{"compound": "MgZnHg4Se6 (magnesium zinc mercury selenide)", "space_group": "Cm", "method": "DFT (r2SCAN)", "formation enthalpy [eV/atom]": -0.53}
{"compound": "ordered Sn0.375Ge0.375Si0.25", "space_group": "Pmm2", "system": "gallium incorporated on the tin sublattice (Ga_Sn) (next to 4 Si), 1 in 12", "method": "r2SCAN+rVV10", "calculated energy gap between occupied and unoccupied states [eV]": 0.000}
{"compound": "Pt4Ag intermetallic", "space_group": "I4/m", "system": "(1 1 0) slab, 13.3 Å film", "method": "HISS+SOC", "WF [eV]": 5.33}
{"compound": "Y4N2BrCl5", "space_group": "Cm", "method": "SevenNet-l3i5+D3(BJ) (machine-learned potential)", "atomic volume [A^3/atom]": 22.5}
{"compound": "TaSnPtS6 (tantalum tin platinum sulfide)", "space_group": "P1", "system": "vanadium incorporated on the tantalum sublattice, 1 in 4", "method": "optB88-vdW", "remark": "doubtful: the cells may differ in a second way, such as a distortion that only some of them made, so their differences needn't come from the stated change", "density of electronic states g(E) within roughly 0.4 eV on either side of the Fermi level [states/eV per atom]": 0.258}
{"compound": "FeCoPt2 intermetallic", "space_group": "Cm", "method": "vdW-DF-cx", "density of electronic states g(E) within roughly 0.2 eV on either side of the Fermi level [states/eV per atom]": 0.913, "average electron speed at the Fermi level [10⁵ m/s]": 3.181, "spin polarisation of the electronic states near the Fermi level [%]": -56.63, "largest atomic spin magnetic moment [μ_B]": 2.850}
{"compound": "Be2SnGeAs4", "space_group": "I-4", "system": "silicon incorporated on the germanium sublattice (Si_Ge), 1 in 4", "method": "HISS", "calculated largest gap near E_F [eV]": 1.684, "calculated energy gap between occupied and unoccupied states [eV]": 1.684}
{"compound": "LaSn", "space_group": "Cmcm", "system": "(001) surface, 6.6 Å film", "method": "DFT (r2SCAN)", "calculated band gap E_g [eV]": 0.00}
{"compound": "SrCaAuZn intermetallic", "space_group": "Amm2", "method": "PET-OMAD-S (machine-learned potential)", "remark": "without LO-TO splitting", "highest-frequency Γ mode without LO–TO splitting [cm^-1]": 164}
{"compound": "Sc7Te (scandium telluride)", "space_group": "Cmcm", "system": "bromine incorporated on the tellurium sublattice (Br_Te), 1 in 4", "method": "DFT (r2SCAN)", "density of electronic states g(E) within roughly 0.4 eV on either side of the Fermi level [states/eV per atom]": 1.183}
{"compound": "CsNaHgTe2 (cesium sodium mercury telluride)", "space_group": "I-4m2", "system": "neutral mercury vacancy (V_Hg), 45-atom cell", "method": "hybrid DFT (HSE06)", "calculated largest gap near E_F [eV]": 1.129}
{"compound": "Sc3Hf2NbN6 (scandium hafnium niobium nitride)", "space_group": "C2/m", "system": "(0 1 0) slab, 14.1 Å film", "method": "DFT (LDA)", "density of electronic states g(E) within roughly 0.2 eV on either side of the Fermi level [states/eV per atom]": 0.411}
{"compound": "Ra2MgF6", "space_group": "I4/mmm", "method": "DFT (PBEsol)", "C33 [GPa]": 85.32, "C44 [GPa]": 36.70, "ν_VRH": 0.274, "v_L (polycrystal) [km s⁻¹]": 3.912, "polycrystalline transverse sound velocity [km s⁻¹]": 2.182, "Debye temperature from elastic constants [K]": 290.0}
{"compound": "Ba3Sc2Bi4", "space_group": "C2/m", "system": "(010) surface, 7.4 Å film", "method": "DFT (PBEsol)", "WF [eV]": 3.47}
{"compound": "MgPtAgGa", "space_group": "F-43m", "method": "r2SCAN+SOC", "remark": "doubtful: it includes the strain energy of another functional's geometry", "formation enthalpy [eV/atom]": -0.45}
{"compound": "WRuIr2O8 (tungsten ruthenium iridium oxide)", "space_group": "Cmm2", "system": "neutral hydrogen interstitial (H_i), 24-atom cell", "method": "DFT (r2SCAN)", "largest displacement magnitude among host-lattice atoms [Å]": 0.319}
{"compound": "ordered Ba0.75Ca0.25Se", "space_group": "Cmmm", "system": "arsenic incorporated on the selenium sublattice (As_Se) (next to 5 Ba and 1 Ca), 1 in 16", "method": "SCAN+rVV10", "remark": "doubtful: differences from other cells or methods may come from unequal k-meshes, smearings or other settings", "largest atomic spin magnetic moment [μ_B]": 0.341}
{"compound": "In2Ge2O7", "space_group": "Fd-3m", "system": "Mn substituting for Ge, 1 in 8", "method": "r2SCAN+rVV10", "remark": "doubtful: it includes the strain energy of another functional's geometry", "ΔE_sub [eV]": -0.63}
{"compound": "Y8P4Se3", "space_group": "C2/m", "system": "neutral yttrium vacancy (V_Y) (next to 3 P and 2 Se), 30-atom cell", "method": "DFT (LDA)", "density of electronic states g(E) within roughly 0.4 eV on either side of the Fermi level [states/eV per atom]": 0.408}
{"compound": "Be2H3BO5", "space_group": "P1", "system": "neutral beryllium vacancy (V_Be) (site 1 of 2), 33-atom cell", "method": "PBE0-1/3", "calculated largest gap near E_F [eV]": 5.072, "calculated energy gap between occupied and unoccupied states [eV]": 1.461, "cell spin magnetic moment [μ_B]": 2, "largest atomic spin magnetic moment [μ_B]": 0.476}
{"compound": "(1 1 1) L12 AgCu3 surface", "space_group": "Pm-3m", "system": "4.3 Å film", "method": "LDA (VWN)", "remark": "doubtful: it includes the strain energy of another functional's geometry", "surface energy σ [J/m²]": 1.56}
{"compound": "Sc2PdPt8Bi intermetallic", "space_group": "I4/mmm", "system": "middle pair", "method": "HISS", "density of electronic states g(E) within roughly 0.4 eV on either side of the Fermi level [states/eV per atom]": 0.380}
{"compound": "AlSbSe4", "space_group": "C2/m", "system": "neutral interstitial aluminum (Al_i), 36-atom cell, from the pure elements", "method": "r2SCAN+D3(BJ)-ATM", "remark": "doubtful: it includes the strain energy of another functional's geometry", "E_form [eV]": -2.64}
{"compound": "ZrNb2MoS8", "space_group": "Imm2", "system": "neutral H interstitial, 24-atom cell", "method": "MS-B86bl", "density of electronic states g(E) within roughly 0.4 eV on either side of the Fermi level [states/eV per atom]": 0.507, "spin polarisation of the electronic states near the Fermi level [%]": -1.05}
{"compound": "NbRh5 intermetallic", "space_group": "Cmmm", "system": "(1 0 0) slab, 3.8 Å film", "method": "hybrid DFT (HSE06)", "WF [eV]": 4.77}
{"compound": "Ag3Cu4 intermetallic", "space_group": "I4/mmm", "method": "MACE-MPA-0 (machine-learned potential)", "Hill-averaged shear modulus G_H [GPa]": 24.66, "Hill-averaged Young's modulus [GPa]": 68.36, "C11 [GPa]": 125.3, "C12 [GPa]": 74.84, "C13 [GPa]": 97.94, "C33 [GPa]": 105.5}
{"compound": "CoCu2Al4", "space_group": "C2/m", "method": "EAM (force field)", "remark": "doubtful: it relaxed to a cell whose proportions differ from the given one's by over 8%", "frequency of the lowest Γ-point optical mode (negative values denote imaginary frequencies) [cm^-1]": 90.63}
{"compound": "CdZn3S2Se2", "space_group": "R3m", "system": "neutral selenium vacancy (V_Se) (next to 1 Cd and 3 Zn), 32-atom cell, from the pure elements", "method": "hybrid DFT (HSE06)", "remark": "doubtful: it includes the strain energy of another functional's geometry", "E_form [eV]": 3.57}
{"compound": "Ti2NbGe6 (titanium niobium germanide)", "space_group": "C222", "system": "(0 0 1) slab, 6.7 Å film", "method": "r2SCAN+D3(BJ)", "surface energy σ [J/m²]": 2.02}
{"compound": "RbAuCl4 (rubidium gold chloride)", "space_group": "C2/c", "system": "neutral interstitial gold (Au_i), 36-atom cell", "experiment": "undoped RbAuCl4 (layered ABX4 type, monoclinic, C2/c): optical gap 2.37 eV (powder absorption spectroscopy)", "method": "DFT (r2SCAN)", "remark": "doubtful", "calculated largest gap near E_F [eV]": 1.471}
{"compound": "Y2Mn3FeGe4", "space_group": "C222", "method": "SevenNet-0 (machine-learned potential)", "Hill-averaged shear modulus G_H [GPa]": 28.41, "Hill-averaged Young's modulus [GPa]": 77.64, "max. Γ phonon freq. (computed cell) [cm^-1]": 270.9, "mixing enthalpy with respect to I4/mmm YMn2Ge2 and I4/mmm YFe2Ge2 [meV per atom]": 4.936, "ν_VRH": 0.366, "v_L (polycrystal) [km s⁻¹]": 4.450}
{"compound": "(1 1 0) CuSbS2 surface", "space_group": "C2/c", "system": "4.9 Å film", "method": "DFT (PBEsol)", "mean nearest-neighbour (NN) spacing [Å]": 2.274, "film thickness measured between the outermost atomic centers [Å]": 3.238, "shortest interatomic distance [Å]": 2.196}